DFT results

ScInAl2O6 (P-3m1), at 12 GPa | HSE06 hybrid DFT | a 3.184 angstrom | length of lattice vector c 11.48 angstrom | density 5.106 g cm⁻³ | average nearest-neighbor distance ⟨d$_{NN}$⟩ 1.888 angstrom | shortest Al–neighbor distance in the first coordination shell 1.824 angstrom | longest Al bond length in the first coordination shell 1.846 angstrom
hexagonal La$_2$PdNiSb$_2$ (P$\bar{6}$m2) | r2SCAN meta-GGA | a 4.529 angstrom | length of lattice vector c 8.365 angstrom | density 7.670 g cm⁻³ | average nearest-neighbor distance ⟨d$_{NN}$⟩ 2.855 angstrom
hexagonal LaIrZn (P$\bar{6}$m2), +2.4% [1$\bar{1}$00] uniaxial strain | r2SCAN meta-GGA | a 4.384 angstrom | length of lattice vector c 4.068 angstrom | density 9.980 g cm⁻³ | average nearest-neighbor distance ⟨d$_{NN}$⟩ 2.709 angstrom | shortest Ir–neighbor distance in the first coordination shell 2.490 angstrom | longest Ir bond length in the first coordination shell 2.507 angstrom
K2LiScI2Br4 (I4/m) | r2SCAN meta-GGA | a 7.352 angstrom | length of lattice vector c 11.90 angstrom | density 3.632 g cm⁻³ | average nearest-neighbor distance ⟨d$_{NN}$⟩ 2.886 angstrom | shortest Li–neighbor distance in the first coordination shell 2.736 angstrom | longest Li bond length in the first coordination shell 3.025 angstrom
CV2 (P-3m1) | r2SCAN meta-GGA | a 2.877 angstrom | length of lattice vector c 4.502 angstrom | density 5.861 g cm⁻³ | average nearest-neighbor distance ⟨d$_{NN}$⟩ 2.017 angstrom | shortest C–neighbor distance in the first coordination shell 2.017 angstrom | longest C bond length in the first coordination shell 2.017 angstrom [observed: a = 2.9, c = 4.587 Å (Mo2C type), density = 5.75 g/cm³ (Mo2C type, x-ray)]
cubic Ba$_2$AlNbO$_6$ (Fm$\bar{3}$m), +2.4% [111] uniaxial strain | r2SCAN meta-GGA | a 8.017 angstrom | density 6.326 g cm⁻³ | average nearest-neighbor distance ⟨d$_{NN}$⟩ 2.155 angstrom | shortest Al–neighbor distance in the first coordination shell 1.988 angstrom | longest Al bond length in the first coordination shell 1.988 angstrom | mean transverse normal strain -0.433 %
delafossite PtCoO$_2$, under an applied pressure of 5 GPa | r2SCAN meta-GGA | a 2.803 angstrom | length of lattice vector c 17.79 angstrom | density 11.77 g cm⁻³ | average nearest-neighbor distance ⟨d$_{NN}$⟩ 1.914 angstrom | shortest Co–neighbor distance in the first coordination shell 1.887 angstrom | longest Co bond length in the first coordination shell 1.887 angstrom [observed: PtCoO2 (delafossite, R-3m) at ambient pressure: a = 2.82, c = 17.8 Å]
BaSrCa2O2S2 (P3m1) | HSE06 hybrid DFT | a 4.177 angstrom | length of lattice vector c 13.03 angstrom | density 3.384 g cm⁻³ | average nearest-neighbor distance ⟨d$_{NN}$⟩ 2.391 angstrom
purple plague (AuAl$_2$) (Fm$\bar{3}$m) | r2SCAN meta-GGA | a 6.012 angstrom | density 7.669 g cm⁻³ | average nearest-neighbor distance ⟨d$_{NN}$⟩ 2.603 angstrom | average bond length from Au to its 8 closest atoms 2.603 angstrom [observed: a = 5.995 Å (C1), density = 7.5 g/cm³ (C1)]
monoclinic Tl$_3$TeBr (C2/m), -1.5% (100) biaxial strain | HSE06 hybrid DFT | a 12.80 angstrom | unit cell dimension b 4.542 angstrom | length of lattice vector c 13.33 angstrom | density 7.192 g cm⁻³ | average nearest-neighbor distance ⟨d$_{NN}$⟩ 3.222 angstrom | shortest Tl–neighbor distance in the first coordination shell 3.169 angstrom
ZnTe (F-43m) | r2SCAN meta-GGA | a 6.112 angstrom | density 5.613 g cm⁻³ | average nearest-neighbor distance ⟨d$_{NN}$⟩ 2.647 angstrom | shortest Zn–neighbor distance in the first coordination shell 2.647 angstrom | longest Zn bond length in the first coordination shell 2.647 angstrom [observed: a = 6.09 Å (zincblende, 300 K), density = 5.51 g/cm³ (300 K)]
tetragonal K$_2$SeI$_4$ (I4/mmm) | r2SCAN meta-GGA | a 8.161 angstrom | length of lattice vector c 9.176 angstrom | density 3.612 g cm⁻³ | average nearest-neighbor distance ⟨d$_{NN}$⟩ 3.070 angstrom | shortest Se–neighbor distance in the first coordination shell 2.823 angstrom | longest Se bond length in the first coordination shell 2.823 angstrom
FeSi-type RuGe, -1% [111] uniaxial strain | r2SCAN meta-GGA | a 4.848 angstrom | density 10.13 g cm⁻³ | average nearest-neighbor distance ⟨d$_{NN}$⟩ 2.449 angstrom | shortest Ru–neighbor distance in the first coordination shell 2.437 angstrom | longest Ru bond length in the first coordination shell 2.980 angstrom | mean transverse normal strain 0.231 % [observed: unstrained RuGe (cubic, P213): a = 4.85 Å]
anti-CdI2-type Ti$_2$O, -1% [1$\bar{1}$00] uniaxial strain | r2SCAN meta-GGA | a 2.933 angstrom | length of lattice vector c 4.821 angstrom | density 5.135 g cm⁻³ | average nearest-neighbor distance ⟨d$_{NN}$⟩ 2.129 angstrom | shortest Ti–neighbor distance in the first coordination shell 2.129 angstrom | longest Ti bond length in the first coordination shell 2.142 angstrom [observed: unstrained Ti2O (anti-CdI2 type, P-3m1): a = 2.959 Å (298 K); unstrained Ti2O (hexagonal, P-3m1): density = 5 g/cm³ (X-ray density)]
zinc-blende InP (F$\bar{4}$3m) | HSE06 hybrid DFT | a 5.902 angstrom | density 4.711 g cm⁻³ | average nearest-neighbor distance ⟨d$_{NN}$⟩ 2.555 angstrom | shortest In–neighbor distance in the first coordination shell 2.555 angstrom | longest In bond length in the first coordination shell 2.555 angstrom [observed: a = 5.86 Å (cubic), density = 4787 kg/m³ (cubic -43m)]
tetragonal Ag$_2$Cu$_2$TiTe$_4$ (I$\bar{4}$2m), -0.75% (001) biaxial strain | HSE06 hybrid DFT | a 6.070 angstrom | length of lattice vector c 13.14 angstrom | density 6.179 g cm⁻³ | average nearest-neighbor distance ⟨d$_{NN}$⟩ 2.637 angstrom | shortest Ti–neighbor distance in the first coordination shell 2.634 angstrom | longest Ti bond length in the first coordination shell 2.634 angstrom
zinc-blende MgSe (F$\bar{4}$3m), +2.25% (111) biaxial strain | r2SCAN meta-GGA | a 5.995 angstrom | density 3.187 g cm⁻³ | average nearest-neighbor distance ⟨d$_{NN}$⟩ 2.577 angstrom | shortest Mg–neighbor distance in the first coordination shell 2.577 angstrom | longest Mg bond length in the first coordination shell 2.603 angstrom | out-of-plane strain ε$_⊥$ for the (111) orientation -1.693 % [observed: unstrained MgSe (phase not stated): density = 4.21 g/cm³]
orthorhombic CsH$_2$As (Amm2) | r2SCAN meta-GGA | a 5.076 angstrom | unit cell dimension b 6.266 angstrom | length of lattice vector c 6.036 angstrom | density 3.630 g cm⁻³ | average nearest-neighbor distance ⟨d$_{NN}$⟩ 2.001 angstrom | average bond length from As to its 2 closest atoms 1.531 angstrom
tetragonal BeHgS$_2$ (I$\bar{4}$2d) | r2SCAN meta-GGA | a 5.482 angstrom | length of lattice vector c 10.23 angstrom | density 5.915 g cm⁻³ | average nearest-neighbor distance ⟨d$_{NN}$⟩ 2.232 angstrom
orthorhombic HfTiWCu (Imm2) | r2SCAN meta-GGA | a 4.515 angstrom | unit cell dimension b 4.515 angstrom | length of lattice vector c 6.381 angstrom | density 12.10 g cm⁻³ | average nearest-neighbor distance ⟨d$_{NN}$⟩ 2.764 angstrom | average bond length from W to its 8 closest atoms 2.764 angstrom
monoclinic InAl$_2$P$_3$ (Cc) | r2SCAN meta-GGA | a 6.870 angstrom | unit cell dimension b 11.92 angstrom | length of lattice vector c 6.865 angstrom | density 3.278 g cm⁻³ | average nearest-neighbor distance ⟨d$_{NN}$⟩ 2.394 angstrom | lattice parameter β (conventional cell) 109.3 degrees
cubic SrF2 (Fm-3m) | r2SCAN meta-GGA | a 5.797 angstrom | density 4.283 g cm⁻³ | average nearest-neighbor distance ⟨d$_{NN}$⟩ 2.510 angstrom | shortest Sr–neighbor distance in the first coordination shell 2.510 angstrom | longest Sr bond length in the first coordination shell 2.510 angstrom [observed: a = 5.801 Å (powder X-ray diffraction), density = 4.28 g/cm³ (CaF2 type, powder, 301 K, X-ray diffraction)]
SnGeSeTe (P4mm), at 4.5 GPa | DFT (PBEsol) | a 4.091 angstrom | length of lattice vector c 5.949 angstrom | density 6.637 g cm⁻³ | average nearest-neighbor distance ⟨d$_{NN}$⟩ 2.742 angstrom | shortest Ge–neighbor distance in the first coordination shell 2.583 angstrom | longest Ge bond length in the first coordination shell 2.583 angstrom
orthorhombic BaPbLu$_4$O$_8$ (Amm2) | r2SCAN meta-GGA | a 11.22 angstrom | unit cell dimension b 3.345 angstrom | length of lattice vector c 11.00 angstrom | density 9.435 g cm⁻³ | average nearest-neighbor distance ⟨d$_{NN}$⟩ 2.253 angstrom | shortest Pb–neighbor distance in the first coordination shell 2.399 angstrom
Ba2SrCu3O6 (C2/m) | r2SCAN meta-GGA | a 9.313 angstrom | unit cell dimension b 5.585 angstrom | length of lattice vector c 6.682 angstrom | density 6.212 g cm⁻³ | average nearest-neighbor distance ⟨d$_{NN}$⟩ 2.145 angstrom | lattice parameter β (conventional cell) 93.38 degrees
tetragonal Cd$_3$Pt$_2$Au (P4/mmm) | r2SCAN meta-GGA | a 3.003 angstrom | length of lattice vector c 11.70 angstrom | density 14.54 g cm⁻³ | average nearest-neighbor distance ⟨d$_{NN}$⟩ 2.858 angstrom | average bond length from Cd to its 12 closest atoms 2.924 angstrom
monoclinic Ti$_2$Mo$_2$C$_3$ (C2/m), +2.25% (001) biaxial strain | r2SCAN meta-GGA | a 10.29 angstrom | unit cell dimension b 3.115 angstrom | length of lattice vector c 5.225 angstrom | density 6.562 g cm⁻³ | average nearest-neighbor distance ⟨d$_{NN}$⟩ 2.093 angstrom | shortest Mo–neighbor distance in the first coordination shell 2.098 angstrom
monoclinic Hf$_2$ZrSe$_5$Te (Cm) | r²SCAN+D3(BJ) | a 14.29 angstrom | unit cell dimension b 3.801 angstrom | length of lattice vector c 9.155 angstrom | density 6.768 g cm⁻³ | average nearest-neighbor distance ⟨d$_{NN}$⟩ 2.684 angstrom | lattice parameter β (conventional cell) 106.7 degrees
orthorhombic KHg$_2$AlS$_4$ (I222), under an applied pressure of 0.5 GPa | r2SCAN meta-GGA | a 6.449 angstrom | unit cell dimension b 7.533 angstrom | length of lattice vector c 8.419 angstrom | density 4.835 g cm⁻³ | average nearest-neighbor distance ⟨d$_{NN}$⟩ 2.429 angstrom | shortest Al–neighbor distance in the first coordination shell 2.266 angstrom
monoclinic HfTiSe$_2$Te$_2$ (P2/m), -1% [010] uniaxial strain | rVV10 | a 6.572 angstrom | unit cell dimension b 3.736 angstrom | length of lattice vector c 6.610 angstrom | density 6.550 g cm⁻³ | average nearest-neighbor distance ⟨d$_{NN}$⟩ 2.699 angstrom | shortest Hf–neighbor distance in the first coordination shell 2.687 angstrom
cubic NbCoNiAl (F$\bar{4}$3m), under an applied pressure of 3 GPa | r2SCAN meta-GGA | a 5.931 angstrom | density 7.560 g cm⁻³ | average nearest-neighbor distance ⟨d$_{NN}$⟩ 2.568 angstrom | shortest Al–neighbor distance in the first coordination shell 2.568 angstrom | longest Al bond length in the first coordination shell 2.568 angstrom | volume change -1.546 %
SrV2O6 (C2/m), +1.6% biaxial strain in the (010) plane | r2SCAN meta-GGA | a 9.445 angstrom | unit cell dimension b 3.620 angstrom | length of lattice vector c 7.514 angstrom | density 3.912 g cm⁻³ | average nearest-neighbor distance ⟨d$_{NN}$⟩ 1.800 angstrom | longest Sr bond length in the first coordination shell 2.496 angstrom